Simulation summary

With LAK, we obtain for rock-salt CsCl [Fm-3m] (at 4 GPa) (remark: without LO-TO splitting) a top zone-centre optical mode of 156 1/cm. In experiments on CsCl (Pm-3m), the highest zone-centre phonon is 101 cm⁻¹ (film, far-infrared transmission).
Calculations on chalcopyrite CuGaSe2 [I-42d] (+1% uniaxial strain along [001], other dimensions held) with GGA-PBEsol (remark: without LO-TO splitting) yield a top zone-centre optical mode of 241 1/cm. In experiments on unstrained CuGaSe2 (chalcopyrite, I-42d), the highest zone-centre phonon is 273 cm⁻¹ (single crystal, E mode, Raman).
Calculations on S2W [#194] ((0001) plane strained biaxially by +1.2%) with PET-OMat-S+D3(BJ) (machine-learned potential) (remark: without LO-TO splitting) yield a top zone-centre optical mode of 432 1/cm. As measured, unstrained S2W (P63/mmc) has a highest zone-centre phonon of 438.3 cm⁻¹ (powder, 300 K, infrared reflectance).
With SevenNet-0 (machine-learned potential), we obtain for O7Pb3Ru2 [#139] (remark: without LO-TO splitting) a top zone-centre optical mode of 470 1/cm.
Calculations on CuAu-type As2GaIn with PET-OMAD-S+D3(BJ) (machine-learned potential) (remark: without LO-TO splitting) yield a top zone-centre optical mode of 247 1/cm.
Calculations on α-GeTe [#160] (-1.5% biaxial strain in (11-20), no Poisson relaxation) with GGA-PBE (remark: without LO-TO splitting) yield a top zone-centre optical mode of 141 1/cm. In the lab, unstrained GeTe (rhombohedral, R3m) shows a highest zone-centre phonon of 123 cm⁻¹ (A1 mode, Raman).
With GGA-PBEsol, we obtain for ILaO [#129] (remark: without LO-TO splitting) a top zone-centre optical mode of 458 1/cm.
Calculations on rhombohedral MoS2 (under 0.5 GPa pressure) with PBE+D3(BJ) (remark: without LO-TO splitting) yield a top zone-centre optical mode of 464 1/cm. Experiment gives MoS2 (P63/mmc) at ambient pressure a highest zone-centre phonon of 470 cm⁻¹ (300 K, infrared reflectivity).
With MACE-MPA-0 (machine-learned potential), we obtain for Heusler Co2MnSi [#225] (remark: without LO-TO splitting) a top zone-centre optical mode of 315 1/cm.
With GFN1-xTB (tight binding), we obtain for Ga3ScO6 [R3] (remark: without LO-TO splitting) a top zone-centre optical mode of 591 1/cm.
With SevenNet-0 (machine-learned potential), we obtain for CuMg4S5 [#139] (remark: without LO-TO splitting) a top zone-centre optical mode of 297 1/cm.
With GGA-PBE, we obtain for macedonite (O3PbTi) (remark: doubtful: it relaxed to a cell whose proportions differ from the given one's by over 8%; without LO-TO splitting) a top zone-centre optical mode of 749 1/cm. Measurements on it find a highest zone-centre phonon of 626.8 cm⁻¹ (tetragonal perovskite, ceramic, 300 K, unpolarised Raman).
Calculations on Sc2GaN3 [P-3m1] with GGA-PBEsol (remark: without LO-TO splitting) yield a top zone-centre optical mode of 647 1/cm.
Calculations on AgBSi [#194] with MACE-MPA-0 (machine-learned potential) (remark: doubtful: it relaxed to a cell whose proportions differ from the given one's by over 8%; without LO-TO splitting) yield a top zone-centre optical mode of 700 1/cm.
Calculations on Al2InN6Sc3 [#157] with PET-OMat-S (machine-learned potential) (remark: without LO-TO splitting) yield a top zone-centre optical mode of 647 1/cm.
With SevenNet-l3i5+D3(BJ) (machine-learned potential), we obtain for ferroelectric LiO3Ta (+2.4% biaxial strain in (0001), no Poisson relaxation) (remark: without LO-TO splitting) a top zone-centre optical mode of 890 1/cm.
With LDA, we obtain for o-HfO2 [#29] (remark: without LO-TO splitting) a top zone-centre optical mode of 752 1/cm. In experiments on HfO2 (monoclinic, P21/c), the highest zone-centre phonon is 774 cm⁻¹ (highest Raman-active mode, Raman spectroscopy).
Calculations on O6PbSnSr2 [#225] with MACE-MPA-0+D3(BJ) (machine-learned potential) (remark: without LO-TO splitting) yield a top zone-centre optical mode of 771 1/cm.
With GGA-PBE, we obtain for Al2NP [#160] ((0001) plane strained biaxially by -0.75%) (remark: without LO-TO splitting) a top zone-centre optical mode of 628 1/cm.
With GGA-PBEsol, we obtain for B20 CoSi [P213] (+2% uniaxial strain along [001]) (remark: without LO-TO splitting) a top zone-centre optical mode of 445 1/cm. Experimentally, unstrained CoSi (B20 cubic, P213) has a highest zone-centre phonon of 423.4 cm⁻¹ (single crystal, 40 K, inelastic neutron scattering).
Calculations on InB5P6 [Amm2] with GFN1-xTB (tight binding) (remark: without LO-TO splitting) yield a top zone-centre optical mode of 1024 1/cm.
Calculations on D022 TaAl3 [I4/mmm] with GGA-PBE (remark: without LO-TO splitting) yield a top zone-centre optical mode of 349 1/cm.
Calculations on AsB2Sb [#115] with PET-OMat-S (machine-learned potential) (remark: without LO-TO splitting) yield a top zone-centre optical mode of 658 1/cm.
Calculations on AlAsGaN [#25] with GGA-PBEsol (remark: without LO-TO splitting) yield a top zone-centre optical mode of 581 1/cm.
Calculations on Al3Rh [#166] with GGA-PBEsol (remark: without LO-TO splitting) yield a top zone-centre optical mode of 363 1/cm.
With MACE-MPA-0 (machine-learned potential), we obtain for Co2FeMnNi4 [#25] (remark: without LO-TO splitting) a top zone-centre optical mode of 255 1/cm.
With GGA-PBE, we obtain for BrHf2PSi2 [#99] (remark: without LO-TO splitting) a top zone-centre optical mode of 330 1/cm.
Calculations on CuInSe2 [P-4m2] with optB88-vdW (remark: without LO-TO splitting) yield a top zone-centre optical mode of 195 1/cm. Measurements on CuInSe2 (I-42d) find a highest zone-centre phonon of 212 cm⁻¹ (unpolarised far-infrared reflectivity).
Calculations on C2Zr3 [#194] with PET-MAD-S 1.6 (machine-learned potential) (remark: without LO-TO splitting) yield a top zone-centre optical mode of 583 1/cm.
Calculations on 2H-Si ((10-10) plane strained biaxially by +1%) with SCC-DFTB (tight binding) (remark: without LO-TO splitting) yield a top zone-centre optical mode of 505 1/cm. In the lab, unstrained Si (4-layer polytype, P63/mmc) shows a highest zone-centre phonon of 516 cm⁻¹ (powder, Raman at room temperature).
With GGA-PBEsol, we obtain for SnF2 [Fm-3m] (on the lattice of PbF2) (remark: without LO-TO splitting) a top zone-centre optical mode of 218 1/cm.
Calculations on CaH4Mg [#123] with PET-MAD-S 1.6 (machine-learned potential) (remark: without LO-TO splitting) yield a top zone-centre optical mode of 1211 1/cm.